Computed values

At the TASK level, intermetallic WRh₂Ni (space group I4/mmm) shows a calculated energy gap of 0.0 eV.

At the LC-ωPBE level, ZnCN2 (space group R-3m) shows a calculated energy gap of 8.5 eV. As measured, ZnCN2 (I-42d) has a band gap of 4.32 eV (indirect gap).

At the DFT (r2SCAN) level, intermetallic Hf₂Sn (space group I4/mmm) shows a unit-cell edge length a of 3.663 Å, a cell length c of 9.688 Å, a crystal density of 12.15 g/cm3, a ⟨dNN⟩ of 3.039 Å and an average nearest-neighbor distance around Sn (CN = 14) of 3.248 Å.

At the DFT-PBEsol level, zinc-blende GaBi (space group F-43m) shows a mean density of states in a window of roughly ±0.4 eV centred on EF of 0.129 states/eV per atom.

According to DFT (r2SCAN), gamma′-Cu₃Al has a mean density of states in a window of roughly ±0.4 eV centred on EF of 0.293 states/eV per atom.

At the PET-OMat-S (machine-learned potential) level, TiNbPt₂Si₂ (titanium niobium platinum silicide) (space group P2₁/c) ((2,2) superlattice) shows a polycrystalline shear modulus in the Voigt-Reuss-Hill approximation of 87.89 GPa, a Young's modulus E in the Hill approximation of 230.3 GPa, a Poisson's ratio (Hill) of 0.310, a longitudinal wave velocity of the polycrystalline aggregate of 5.459 km/s, a vt (polycrystal) of 2.865 km/s and a θD from elastic constants of 385.3 K.

At the DFT (r2SCAN) level, rock-salt InP (space group Fm-3m) shows a mean density of states in a window of roughly ±0.4 eV centred on EF of 0.455 states/eV per atom, a polycrystalline shear modulus in the Voigt-Reuss-Hill approximation of 41.39 GPa, a Young's modulus E in the Hill approximation of 106.8 GPa, an elastic constant C11 of 159.7 GPa, an elastic constant C12 of 47.02 GPa and an elastic constant C44 of 33.62 GPa. Experiment gives InP (F-43m) a shear modulus of 33 GPa and a Young's modulus of 89 GPa.

At the DFT-PBEsol level, intermetallic V₂CrAl (space group P4₂/mmc) shows a mean density of states in a window of roughly ±0.4 eV centred on EF of 1.229 states/eV per atom.

At the SG4 level, Cs₂PdBiSb (cesium palladium bismuth antimonide) (space group C2/m) ((2,2) superlattice) shows a formation energy per atom of -0.4 eV atom⁻¹.

According to DFT-PBEsol, LiSmSe2 (space group R-3m) has a unit-cell edge length a of 4.122 Å, a cell length c of 18.86 Å, a crystal density of 5.657 g/cm3, a ⟨dNN⟩ of 2.837 Å and an average nearest-neighbor distance around Se (CN = 6) of 2.853 Å.

According to TPSS, intermetallic PtMn₂Ni₂ (space group P4/m) ((1,1) superlattice) has a net magnetic moment μ of 1.8 Bohr magnetons per atom.

At the SOGGA11 level, Pd2AlSn (space group P21/c) (2 + 2 superlattice) shows a mean density of states in a window of roughly ±0.4 eV centred on EF of 0.279 states/eV per atom.

According to hybrid DFT (HSE06), MoO₃ (molybdenum oxide) (space group P6₃) has a unit-cell edge length a of 4.947 Å, a cell length c of 4.637 Å, a crystal density of 4.865 g/cm3, a ⟨dNN⟩ of 1.743 Å and an average nearest-neighbor distance around Mo (CN = 3) of 1.743 Å. Experimentally, MoO3 (molybdite, Pnma) has a density of 4.71 g/cm³ (299 K, X-ray density).

At the hybrid DFT (HSE06) level, D0a Cu₃Ti shows a mean density of states in a window of roughly ±0.4 eV centred on EF of 0.472 states/eV per atom.

According to MACE-MPA-0 (machine-learned potential), In₈BiSb (indium bismuth antimonide) (space group P-3m1) ((1,1) superlattice) has a formation energy per atom of 0.0 eV atom⁻¹.

At the MEAM (force field) level, intermetallic FeNi₄ (space group I4/m) shows an elastic constant C44 of 114.5 GPa, a highest zone-center phonon frequency of the computed cell of 281.1 1/cm, a Poisson's ratio (Hill) of 0.300, a longitudinal wave velocity of the polycrystalline aggregate of 5.824 km/s, a vt (polycrystal) of 3.115 km/s and a θD from elastic constants of 463.0 K.

According to DFT (r2SCAN), intermetallic Ag₄PtAu (space group P-3m1) ((4,4) superlattice) has a mean density of states in a window of roughly ±0.4 eV centred on EF of 0.298 states/eV per atom.

According to DFT (LDA), intermetallic Zr₂CuRh (space group Cmmm) ((2,2) superlattice) has a net magnetic moment μ of 0.0 Bohr magnetons per atom.

According to PET-OMat-S (machine-learned potential), Ca4Mg3Cd (space group Im-3m) has a formation energy per atom of -0.1 eV atom⁻¹.

According to DFT (r2SCAN), Ta₄Al₃Si₃ (tantalum aluminum silicide) (space group P2/c) ((2,2) superlattice) has a crystal density of 9.442 g/cm3, a ⟨dNN⟩ of 2.622 Å, a unit-cell edge length a of 6.214 Å, a b-axis length of 7.422 Å, a cell length c of 9.164 Å and an interaxial angle β in the conventional cell of 132.3 °.

At the DFT-PBEsol level, Mn₄FeCoGe₂ (manganese iron cobalt germanide) (space group P-4m2) ((2,2) superlattice) (remark: doubtful) shows a formation energy per atom of -0.2 eV atom⁻¹.

At the DFT (r2SCAN) level, intermetallic Au₈CuAgIn₂ (space group Pmma) ((2,2) superlattice) shows a crystal density of 15.40 g/cm3, a ⟨dNN⟩ of 2.793 Å, a unit-cell edge length a of 9.059 Å, a b-axis length of 4.842 Å, a cell length c of 9.719 Å and an average nearest-neighbor distance around Ag (CN = 10) of 2.928 Å.

At the mBEEF level, intermetallic SrCaIr₂ (space group Pmc2₁) shows a mean density of states in a window of roughly ±0.4 eV centred on EF of 0.548 states/eV per atom.

At the DFT (LDA) level, SnPbO2 (space group Pm) (1 + 1 superlattice) shows a hole effective mass (harmonic mean over directions) of 1.151 m₀.